Simulation summary

Hf6ZrSnO16 (Amm2) was studied in MACE-MPA-0 (machine-learned potential), where its average volume per atom equals 11 A^3/atom.

Ba2SrPbSn4O12 (I4/mmm, no. 139) was studied in SevenNet-l3i5 (machine-learned potential), where its average volume per atom equals 14 A^3/atom.

Zr4CN3 (Pm-3m) was studied in PBE, where its average volume per atom equals 12 A^3/atom.

CaF2-type platinum dialuminide was studied in PET-MAD-S 1.6 (machine-learned potential), where its average volume per atom equals 17 A^3/atom. In the lab, PtAl2 (Fm-3m) shows a volume of 17.20 Å³/atom (diffraction).

Mg3CdHg5Zn3S12 (P31m, no. 157) was studied in PBEsol, where its average volume per atom equals 23 A^3/atom.

Within Stillinger-Weber (force field), Cd2HgS3 (Cmc21, no. 36) is found to have an average volume per atom of 25 A^3/atom.

Co2ZrSi2 (I4/mmm, no. 139) was studied in PBEsol, where its average volume per atom equals 13 A^3/atom.

indium(II) telluride (Fm-3m, no. 225) was studied in PBE, where its average volume per atom equals 31 A^3/atom. In the lab, it shows a volume of 29.22 Å³/atom (diffraction).